Task: estimate the MACE-MPA-0 (machine-learned potential) result for ZnGeN2 in P3m1.
Answer: formation energy -0.09 eV per atom

Task: estimate the revPBE result for PtAu intermetallic in P4/mmm.
Answer: computed band gap 0.00 eV
Measurements on Au0.5Pt0.5 (alloy) find a band gap of 0 eV (metallic, no gap).

Task: estimate the SCAN result for LaCrAsS in P4/nmm (remark: doubtful: it includes the strain energy of another functional's geometry).
Answer: formation energy -1.28 eV per atom

Task: estimate the LDA result for KMgSb in P4/nmm (remark: doubtful).
Answer: lowest optical phonon at the zone centre (negative if imaginary) 76.75 cm⁻¹

Task: estimate the PBEsol result for Ga4SbP3 in P-43m.
Answer: volume 22.1 Å³ per atom

Task: estimate the GFN1-xTB (tight binding) result for β-trisilicon tetranitride (+3% uniaxial deformation along [11-20]).
Answer: computed smallest direct gap 4.923 eV
As measured, unstrained Si3N4 (γ, spinel, Fd-3m) has a band gap of 5.05 eV (direct).

Task: estimate the PBEsol result for anti-NiAs-type niobium(III) nitride.
Answer: volume 10.4 Å³ per atom
Measurements on it find a volume of 10.55 Å³/atom (diffraction).

Q: What does PET-OMAD-S (machine-learned potential) give for Ga3AlPAs3 in Cm?
A: The volume is 22.1 Å³ per atom.

Q: What does r2SCAN give for NiCu2Zn intermetallic in P4/mmm (at 12 gigapascals)?
A: The density of states within about 0.2 eV of the Fermi level is 0.254 states/eV per atom and the mean Fermi velocity is 6.876 10⁵ m/s.

Q: What does PBE give for HgCdSSe in P3m1?
A: The formation energy is -0.41 eV per atom.

Q: What does CHGNet 0.3.0+D3(BJ) (machine-learned potential) give for tungsten molybdenum selenide (W3MoSe8) in Imm2?
A: The volume is 20.0 Å³ per atom.

Q: What does PBE give for NaInI2O6 in Pc?
A: The computed band gap is 0.82 eV.

Task: estimate the PBE result for indium gallium arsenide (In5GaAs6) in Cm.
Answer: volume 28.6 Å³ per atom

Task: estimate the PBE result for scandium gallium aluminum nitride (ScGa3Al2N6) in Cm (+0.75% uniaxial deformation along [100]).
Answer: computed band gap 2.62 eV

Task: estimate the LDA result for tungsten carbide (W6C5) in C2/m.
Answer: formation energy 0.06 eV per atom

Q: What does r2SCAN give for TiCrCSi in R3m?
A: The density of states within about 0.2 eV of the Fermi level is 0.915 states/eV per atom and the mean Fermi velocity is 2.438 10⁵ m/s.